Computed values

At the DFT-PBE level, antifluorite potassium sulfide shows a mean atomic volume of 34.3 Å³/atom. As measured, it has a volume of 33.65 Å³/atom (diffraction).